{"compound": "TaHfCN", "space_group": "P3m1", "method": "GGA-PBEsol", "atomic volume [A^3/atom]": 11.5}
{"compound": "Sn2Ge2SSe3", "space_group": "R-3m", "system": "+2.4% biaxial strain in the (0001) plane", "method": "SCAN", "atomic volume [A^3/atom]": 24.5}
{"compound": "NiPd", "space_group": "P3̄m1", "method": "LDA", "atomic volume [A^3/atom]": 12.3}
{"compound": "Ta3NiSi4", "space_group": "Pm", "system": "-1.5% biaxial strain in the (001) plane", "method": "RPBE", "atomic volume [A^3/atom]": 15.0}
{"compound": "Li2PbTeO6", "space_group": "R3", "method": "SevenNet-l3i5 (machine-learned potential)", "atomic volume [A^3/atom]": 11.4}
{"compound": "ordered Ge₀.₇₅Si₀.₂₅O₂", "space_group": "C2/m", "system": "+2% uniaxial strain along [001]", "method": "LAK", "atomic volume [A^3/atom]": 9.1}
{"compound": "ordered Ge₀.₅Si₀.₅O₂", "space_group": "Cmmm", "system": "+1% uniaxial strain along [100]", "method": "r²SCAN", "atomic volume [A^3/atom]": 8.6}
{"compound": "Ti₂Ir₃Pt₃B₂", "space_group": "P4mm", "method": "MACE-MPA-0 (machine-learned potential)", "atomic volume [A^3/atom]": 14.7}
{"compound": "In₆P₅As", "space_group": "P4̄m2", "method": "GGA-PBEsol", "atomic volume [A^3/atom]": 25.8}
{"compound": "GaSbN2", "space_group": "P3m1", "system": "at 0.5 GPa", "method": "r²SCAN+D3(BJ)", "atomic volume [A^3/atom]": 15.8}
{"compound": "blue gold (AuIn₂)", "system": "-1% biaxial strain in the (001) plane", "method": "GGA-PBE", "atomic volume [A^3/atom]": 24.7, "measured": "unstrained AuIn2 (Fm-3m): volume = 22.91 Å³/atom (diffraction)"}
{"compound": "GeSi₂N₄", "space_group": "P2₁/m", "system": "+2% uniaxial strain along [010]", "method": "PET-OMat-S (machine-learned potential)", "atomic volume [A^3/atom]": 11.4}
{"compound": "Na₂Zn₃Te₄", "space_group": "P4̄3m", "system": "+0.5% biaxial strain in the (111) plane", "method": "MACE-MPA-0 (machine-learned potential)", "atomic volume [A^3/atom]": 31.6}
{"compound": "SnGeSi2O8", "space_group": "Pmmm", "method": "PET-OMat-S (machine-learned potential)", "atomic volume [A^3/atom]": 9.7}
{"compound": "ScAlO₃", "space_group": "R32", "system": "+1.5% biaxial strain in the (10-10) plane", "method": "GGA-PBE", "atomic volume [A^3/atom]": 10.5, "measured": "unstrained ScAlO3 (Pnma): volume = 9.30 Å³/atom (293 K, diffraction)"}
{"compound": "Ru", "space_group": "Fm3̄m", "method": "GGA-PBEsol", "atomic volume [A^3/atom]": 13.4, "measured": "Ru (P63/mmc): volume = 13.55 Å³/atom (diffraction)"}
{"compound": "CuSn₂ZnO₄", "space_group": "P4mm", "method": "rVV10", "atomic volume [A^3/atom]": 15.3}
{"compound": "Ga5PSb4", "space_group": "R3m", "method": "GGA-PBE", "atomic volume [A^3/atom]": 28.1}
{"compound": "Mn₄FeGe₃", "space_group": "P3̄1m", "method": "GGA-PBE", "atomic volume [A^3/atom]": 13.6}
{"compound": "α-Ga₂O₃", "space_group": "R3̄c", "system": "at 6 GPa", "method": "SevenNet-l3i5+D3(BJ) (machine-learned potential)", "atomic volume [A^3/atom]": 9.6, "measured": "Ga2O3 (C2/m) at ambient pressure: volume = 10.44 Å³/atom (273 K, diffraction)"}
{"compound": "SrHfO₃", "space_group": "P4mm", "system": "at 10 GPa", "method": "GGA-PBEsol", "atomic volume [A^3/atom]": 13.2}
{"compound": "Ta2Nb2VN5", "space_group": "Imm2", "system": "at 2 GPa", "method": "PET-OMAD-S (machine-learned potential)", "atomic volume [A^3/atom]": 10.1}
{"compound": "AgSbSe₂", "space_group": "P4/mmm", "method": "PET-OMat-S (machine-learned potential)", "atomic volume [A^3/atom]": 24.1}
{"compound": "WS₂", "space_group": "P4₂/mnm", "method": "GFN1-xTB (tight binding)", "atomic volume [A^3/atom]": 18.7, "measured": "WS2 (R3m): volume = 17.74 Å³/atom (diffraction)"}
{"compound": "MgCd₂SeTe₂", "space_group": "P3m1", "system": "-2.4% uniaxial strain along [1-100]", "method": "BLYP", "atomic volume [A^3/atom]": 34.7}
{"compound": "GeSSe", "space_group": "P3m1", "method": "PBE+D3(BJ)", "atomic volume [A^3/atom]": 20.8}
{"compound": "NaSn₃", "space_group": "Pm3̄m", "method": "LDA", "atomic volume [A^3/atom]": 24.9}
{"compound": "TiTaCSi", "space_group": "R3m", "system": "at 6 GPa", "method": "r²SCAN", "atomic volume [A^3/atom]": 13.1}
{"compound": "fluorite CeO₂", "method": "SevenNet-l3i5 (machine-learned potential)", "atomic volume [A^3/atom]": 13.6, "measured": "volume = 13.19 Å³/atom (295 K, diffraction)"}
{"compound": "CdSnAs2", "space_group": "R-3m", "method": "r²SCAN", "atomic volume [A^3/atom]": 22.8}
{"compound": "BaCaYAsO6", "space_group": "F-43m", "method": "GGA-PBE", "atomic volume [A^3/atom]": 13.6}
{"compound": "NbMo₂N₃", "space_group": "P6̄m2", "system": "+1% biaxial strain in the (10-10) plane", "method": "GGA-PBEsol", "atomic volume [A^3/atom]": 10.2}